zinc-blende ZnSe (space group F-43m) / HSE06+D3(BJ) / calculated band gap 2.43 eV; vs lab value: band gap = 2.7 eV (bulk)
tantalum(III) nitride (space group P-62m) / DFT (PBEsol) / free-carrier plasma energy averaged over all directions 3.266 eV / in-plane Drude plasma frequency 3.262 eV / ħω_p,c 3.276 eV / ρ × λ (directional average) 34.35 10⁻¹⁶ Ω m² / ab-plane ρ × λ 33.38 10⁻¹⁶ Ω m² / ρ × λ parallel to the c axis 36.47 10⁻¹⁶ Ω m²
Nb2BAs (space group P6_3/mmc), cell parameters taken from Nb2CAs / DFT (PBEsol) / mean nearest-neighbour distance 2.340 Å / mean distance between the boron site and the 6 closest atoms 2.252 Å
Ti2AgAl (space group P3m1) / PET-MAD-S 1.6 (machine-learned potential) / enthalpy of formation -0.05 eV atom⁻¹
γ-CuTi-type ZrAg, P = 3 GPa / DFT (r2SCAN) / volume 19.5 A^3/atom; vs lab value: ZrAg (P4/nmm) at ambient pressure: volume = 19.85 Å³/atom (diffraction)
Ag2InGe (space group P4/mmm) / DFT (r2SCAN) / DOS near E_F (about ±0.2 eV) 0.324 states/eV per atom / average Fermi velocity 11.02 10⁵ m/s / free-carrier plasma energy averaged over all directions 8.073 eV / in-plane Drude plasma frequency 8.401 eV / ħω_p,c 7.375 eV / ρ × λ (directional average) 9.499 10⁻¹⁶ Ω m²
InAl2P2As (space group P3m1) / GFN1-xTB (tight binding) / softest optical mode frequency at q = 0 (negative if unstable) 40.98 cm^-1
SnS (space group P42/mmc), on the lattice of PtS / DFT (PBE) (remark: doubtful) / average Fermi velocity 5.344 10⁵ m/s
Al2PSb (space group P3m1), -3% biaxial strain in the (0001) plane / DFT (PBEsol) / out-of-plane strain normal to (0001) 1.557 %
Nb4Fe4Sb3As (space group P-43m) / DFT (PBEsol) / hole eff. mass (directional harmonic avg.) 1.144 m₀ / Voigt–Reuss–Hill shear modulus 90.34 GPa / polycrystalline Young's modulus (Hill) 233.7 GPa / highest phonon frequency at q = 0 for the cell used in the calculation 339.8 cm^-1 / ΔH_mix relative to NbFeSb (F-43m) and NbFeAs (F-43m) 24.06 meV atom⁻¹ / ν_VRH 0.293
HfMoCO (space group P3m1) / WC / DOS near E_F (about ±0.2 eV) 0.374 states/eV per atom / average Fermi velocity 2.397 10⁵ m/s
TiNbC2 (space group P4/nmm), 2 + 2 superlattice / PET-OMat-S (machine-learned potential) / volume 10.9 A^3/atom
ScAl2N3 (space group P3m1), +2% axial strain in the [0001] direction / DFT (PBEsol) / bulk modulus B 167 GPa
rutile plumbic oxide, P = 3 GPa / DFT (PBEsol) / volume 13.9 A^3/atom; vs lab value: PbO2 (P42/mnm) at ambient pressure: volume = 13.87 Å³/atom (diffraction)
alpha-Ti (space group P63/mmc), at 9 GPa / PET-MAD-S 1.6 (machine-learned potential) (remark: without LO-TO splitting) / maximum zone-center phonon frequency (no LO-TO splitting) 248 cm^-1
wurtzite boron monophosphide, P = 8 GPa / PET-OMAD-S (machine-learned potential) (remark: without LO-TO splitting) / maximum zone-center phonon frequency (no LO-TO splitting) 824 cm^-1; vs lab value: BP (zinc blende, F-43m) at ambient pressure: highest zone-centre phonon = 794 cm⁻¹ (300 K, Raman scattering)
CuAl2-type CuIn2 / PW91 / calculated band gap 0.00 eV
ordered Mg0.5Cd0.5S (space group P3m1), -1.5% axial strain in the [0001] direction / DFT (PBEsol) (remark: without LO-TO splitting) / maximum zone-center phonon frequency (no LO-TO splitting) 331 cm^-1
zinc-blende ZnS (space group F-43m), P = 7.5 GPa / PET-OMAD-S (machine-learned potential) / bulk modulus B 109 GPa; vs lab value: ZnS (zincblende, F-43m) at ambient pressure: bulk modulus = 77.6 GPa
CsK3H4 (space group Pm-3m) / DFT (PBEsol) / longitudinal wave velocity of the polycrystalline aggregate 3.484 km/s / v_t (polycrystal) 2.111 km/s / Θ_D (elastic) 238.0 K
GeSi3 (space group P-4m2), +2.4% biaxial strain in the (110) plane / DFT (PBEsol) / v_t (polycrystal) 4.277 km/s / Θ_D (elastic) 508.2 K
AlBPSb (space group P3m1) / LAK / hole eff. mass (directional harmonic avg.) 0.267 m₀
wurtzite indium mononitride (space group P6_3mc), +0.5% axial strain in the [0001] direction / DFT (PBEsol) / Voigt–Reuss–Hill shear modulus 53.94 GPa / polycrystalline Young's modulus (Hill) 142.7 GPa / C11 212.2 GPa / C12 104.6 GPa / C13 86.67 GPa / C33 225.9 GPa; vs lab value: InN (P63mc): C11 = 225 GPa (film, grazing-incidence inelastic x-ray scattering), C13 = 108 GPa (film, grazing-incidence inelastic x-ray scattering), C33 = 265 GPa (film, grazing-incidence inelastic x-ray scattering); unstrained InN (wurtzite, P63mc): C12 = 104 GPa (300 K)
AlBAs2 (space group P-4m2), -0.5% uniaxial strain along [100] / optB88-vdW / calculated band gap 0.66 eV
WC-type zirconium monotelluride, +2.4% axial strain in the [0001] direction / r2SCAN+SOC / volume 24.4 A^3/atom; vs lab value: unstrained ZrTe (P-6m2): volume = 23.68 Å³/atom (diffraction)
NaAu2Sb (space group Fm-3m) / SevenNet-l3i5 (machine-learned potential) / Voigt–Reuss–Hill shear modulus 3.52 GPa / polycrystalline Young's modulus (Hill) 10.37 GPa / C11 62.30 GPa / C12 58.04 GPa / C44 4.94 GPa / ν_VRH 0.471
hcp scandium (space group P6_3/mmc) / DFT (r2SCAN) / ρ × λ (directional average) 9.093 10⁻¹⁶ Ω m² / ab-plane ρ × λ 15.06 10⁻¹⁶ Ω m² / ρ × λ parallel to the c axis 5.072 10⁻¹⁶ Ω m² / ν_VRH 0.283 / longitudinal wave velocity of the polycrystalline aggregate 5.551 km/s / v_t (polycrystal) 3.053 km/s; vs lab value: Poisson's ratio = 0.27 (polycrystal, 298 K), longitudinal speed of sound = 5.57 km/s (polycrystal, transducer transit time), transverse speed of sound = 3.07 km/s
AlB2N3 (space group I-4m2), biaxially strained by -1.6% in the (001) plane / PBEsol on HSE06 bands with spin–orbit coupling / isotropically averaged electron mobility μ_e at 300 K 483.0 cm²/Vs / 300 K electron mobility averaged within the strain plane 429.5 cm²/Vs / μ_e at 300 K (⊥ strained plane) 589.9 cm²/Vs / p-type carrier mobility at 300 K (orientational average) 75.26 cm²/Vs / mean mobility of holes parallel to the strained plane at 300 K 83.88 cm²/Vs / hole mobility μ_⊥ at 300 K (perpendicular to the strain plane) 58.02 cm²/Vs
HfMoN (space group P3m1), cell parameters taken from HfMoC / DFT (PBEsol) / mean nearest-neighbour distance 2.156 Å / mean distance between the nitrogen site and the 6 closest atoms 2.170 Å
cubic diamond (carbon) / PBE+D4 / conduction-band effective mass 0.40 m₀; vs lab value: electron mass = 0.386 m_e (diamond, single crystal, conductivity, time-resolved cyclotron resonance)
zinc-blende cadmium monosulfide / DFT (PBEsol) / density 4.859 g/cm³ / mean nearest-neighbour distance 2.522 Å / length of lattice vector a 5.823 Å / shortest distance between cadmium and a neighbouring atom 2.522 Å; vs lab value: density = 4.82 g/cm³ (cubic), a = 5.832 Å (cubic, 300 K)
SrCd2Ge2 (space group I4/mmm) / optB88-vdW (remark: doubtful: it includes the strain energy of another functional's geometry) / enthalpy of formation -0.30 eV atom⁻¹